DFT results

DFT (r2SCAN) gives AlNiHf (P$\bar{6}$2m) a length of lattice vector a of 6.835 Å, a lattice constant c of 3.417 Å, a D$_{calc}$ of 9.521 g/cm3, a mean nearest-neighbour distance of 2.548 Å, a d$_{min}$(Hf–first shell) of 2.683 Å and a longest Hf–neighbour distance in the first coordination sphere of 2.979 Å.

DFT-PBEsol gives Cu$_{3}$Mg$_{2}$SbO$_{6}$ (R$\bar{3}$c) (remark: doubtful) a hole effective mass (harmonic mean over directions) of 5.255 mₑ.

PET-MAD-S 1.6 (machine-learned potential) gives IrSbS (P2$_{1}$/c) a ΔH$_{f}$ of -0.58 eV per atom.

vdW-DF-C09 predicts that H$_{2}$MnO$_{2}$ (C2/m) (-2% biaxial strain in the (001) plane) has a net magnetic moment μ of 0.00 μB per atom.

WC gives InHgSbSe (R3m) a volume of 32.3 A^3/atom.

DFT (LDA) gives Rb2KNb3O9 (P3m1) (at 12 GPa) a theoretical minimum direct band gap of 2.028 eV.

rev-vdW-DF2 gives HgZn3S2Se2 (Pmm2) a theoretical band gap of 0.54 eV.

PET-OMat-S (machine-learned potential) gives Al$_{3}$Ga$_{4}$N$_{3}$As$_{4}$ (Imm2) a ΔH$_{f}$ of -0.30 eV per atom.

DFT (r2SCAN) gives In$_{2}$KCsF$_{6}$ (R3) (+2.4% biaxial strain in the (10-10) plane) a strain energy of 0.368 meV/atom and a mean in-plane stress σ$_{∥}$ (positive = tensile) of 0.708 GPa.

MACE-MPA-0 (machine-learned potential) predicts that Rh$_{2}$FeHf$_{3}$ (P4/mmm) (+2.4% biaxial strain in the (001) plane) has a volume of 17.0 A^3/atom.

SCAN predicts that Au$_{2}$Ca$_{2}$AsSb (P3m1) (+2% biaxial strain in the (0001) plane) has a near-Fermi-level density of states (DOS, window half-width ≈ 0.2 eV) of 0.082 states/eV per atom.

PET-OMAD-S+D3(BJ) (machine-learned potential) gives Bi$_{2}$S$_{2}$Se (R3m) an arithmetic mean of the Voigt and Reuss shear moduli of 24.25 GPa, an E$_{VRH}$ of 61.75 GPa, a single-crystal elastic constant C11 of 87.62 GPa, a single-crystal elastic constant C12 of 28.42 GPa, a single-crystal elastic constant C13 of 32.58 GPa and a single-crystal elastic constant C33 of 54.96 GPa.

vdW-DF3-opt2 gives Pd$_{4}$Au (I4/mmm) (remark: doubtful: it includes the strain energy of another functional's geometry) a ΔH$_{f}$ of -0.02 eV per atom.

DFT (LDA) gives Mn$_{5}$PbS$_{6}$ (P3m1) a net magnetic moment μ of 1.98 μB per atom.

PBEsol+SOC gives CrLaC$_{2}$ (Amm2) (at 8 GPa) a largest atomic spin magnetic moment of 1.291 Bohr magnetons and a maximum on-site orbital magnetic moment (absolute value) of 0.008 Bohr magnetons.

PET-OMat-S (machine-learned potential) predicts that Pt$_{4}$Co$_{6}$ZrSi$_{2}$ (P$\bar{6}$m2) (remark: without LO-TO splitting) has a top zone-centre optical mode of 317 cm⁻¹.

MACE-MPA-0 (machine-learned potential) predicts that V$_{3}$Se$_{4}$ (P$\bar{1}$) (+1.5% uniaxial strain along [100]) has a strain energy of 1.425 meV/atom and a σ (uniaxial, tension positive) of 1.595 GPa.

PET-OMAD-S (machine-learned potential) gives HgZnCdMgS$_{4}$ (Pmm2) a volume of 22.8 A^3/atom.

DFT (r2SCAN) predicts that SnSi$_{7}$C$_{8}$ (R3m) (+2% biaxial strain in the (0001) plane) has a volume of 11.4 A^3/atom.

SG4 predicts that In$_{3}$Ni$_{2}$ (P$\bar{3}$m1) (-2.4% uniaxial strain along [0001]) (remark: doubtful) has a strain energy of 6.290 meV/atom.

LAK gives GaTaZrC (P$\bar{3}$m1) a near-Fermi-level density of states (DOS, window half-width ≈ 0.2 eV) of 0.287 states/eV per atom.

DFT-PBEsol gives ZnRu$_{2}$Mn (Fm$\bar{3}$m) (remark: not the ground state) a minimum optical phonon frequency ω$_{min}$ at the Γ point (imaginary modes negative) of 181.4 cm⁻¹.

PBE+U predicts that Ni$_{2}$SmSrO$_{5}$ (Pmma) has a volume of 12.7 A^3/atom.

CHGNet 0.3.0 (machine-learned potential) gives CsScMnI6 (P312) (-3% biaxial strain in the (0001) plane) a volume of 46.9 A^3/atom.

DFT (r2SCAN) predicts that SnLa$_{4}$Mg$_{3}$ (R$\bar{3}$m) (on the lattice of Mg3Y4Sn) has a mean nearest-neighbour distance of 3.218 Å and a mean distance between the La site and its first-shell neighbors of 3.410 Å.

PET-OMat-S (machine-learned potential) gives Pd$_{4}$CoY$_{5}$ (P4/mmm) a bulk elastic modulus of 88 GPa.

DFT (r2SCAN) predicts that Rb$_{3}$SbO$_{4}$ (Imm2) (on the lattice of Cs3SbO4) has a CBM effective mass of 0.48 mₑ.

non-SCC DFTB (tight binding) gives moganite (silicon(IV) oxide) (C2/c) (+1.5% uniaxial strain along [100]) a volume of 12.8 A^3/atom. In experiments on unstrained SiO2 (C2/c), the volume is 12.67 Å³/atom (298 K, diffraction).

DFT (r2SCAN) predicts that Ta2GaC MAX phase (P63/mmc) (-1% biaxial strain in the (0001) plane) has a length of lattice vector a of 3.077 Å, a lattice constant c of 13.71 Å, a D$_{calc}$ of 13.11 g/cm3, a mean nearest-neighbour distance of 2.332 Å, a d$_{min}$(C–first shell) of 2.173 Å and a longest C–neighbour distance in the first coordination sphere of 2.173 Å. Experimentally, unstrained Ta2GaC (MAX phase, P63/mmc) has a = 3.1, c = 13.57 Å. Experimentally, unstrained Ta2GaC (P63/mmc) has a density of 13.05 g/cm³ (theoretical density from lattice parameters).

DFT (LDA) gives InLi$_{2}$Ce (Fm$\bar{3}$m) a near-Fermi-level density of states (DOS, window half-width ≈ 0.2 eV) of 3.414 states/eV per atom, a mean Fermi velocity ⟨v$_{F}$⟩ of 0.474 10⁵ m/s, a near-E$_{F}$ spin polarization of 88.61 % and a largest atomic spin magnetic moment of 0.819 Bohr magnetons.

v2-sregTM predicts that Pd$_{2}$Ag$_{2}$SbAs (P4mm) has a near-Fermi-level density of states (DOS, window half-width ≈ 0.2 eV) of 0.391 states/eV per atom.

HSEsol predicts that Cd$_{2}$AgMgTe$_{4}$ (Ama2) (on the lattice of MgAgZn2Te4) has a theoretical band gap of 0.00 eV.